Hf2CN (R-3m, rhombohedral) by DFT (r2SCAN) => average volume per atom 12.1 Å³/atom
ZrFe3Si2 (P6/mmm), no spin by DFT (r2SCAN) => average volume per atom 12.7 Å³/atom
Pd3Ag5 (Cmmm) by rev-vdW-DF2 => average volume per atom 16.3 Å³/atom
MnTi2S6 (C2/m) by r²SCAN+rVV10 => average volume per atom 19.4 Å³/atom
SrPd3O4 (Pm-3n, cubic) by DFT (r2SCAN) => average volume per atom 12.5 Å³/atom [experiment: volume = 12.36 Å³/atom (diffraction)]
π-gadolinium borate (C2/c, monoclinic) by DFT (r2SCAN) => average volume per atom 11.3 Å³/atom [experiment: volume = 11.34 Å³/atom (293 K, diffraction)]
YMgAg (P-62m) by DFT (r2SCAN) => average volume per atom 23.5 Å³/atom [experiment: volume = 23.37 Å³/atom (diffraction)]
Sc2Ru12P7 (P-6) by DFT (r2SCAN) => average volume per atom 13.8 Å³/atom
Mo2Si4O7(PO4)4 (P-1, triclinic) by r²SCAN+U => average volume per atom 13.8 Å³/atom [experiment: volume = 13.73 Å³/atom (diffraction)]
ZrNbTe4 (C2/m, monoclinic) by rev-vdW-DF2 => average volume per atom 27.9 Å³/atom
Ba2TeCl2 (P-3m1, trigonal) by DFT (r2SCAN) => average volume per atom 37.4 Å³/atom
GeSiO3 (R-3, rhombohedral) by HSE06+D3 => average volume per atom 12.3 Å³/atom
beryllium ferrite (BeFe2O4) (Pnma, orthorhombic) by r²SCAN+U => average volume per atom 9.4 Å³/atom
Y3Ti4O12 (Im-3m, cubic) by DFT (r2SCAN) => average volume per atom 11.9 Å³/atom
Sc3SiTe2 (C2/m, monoclinic) by DFT (r2SCAN) => average volume per atom 23.9 Å³/atom
BaSiP2 (C2/c, monoclinic) by r²SCAN+rVV10 => average volume per atom 24.5 Å³/atom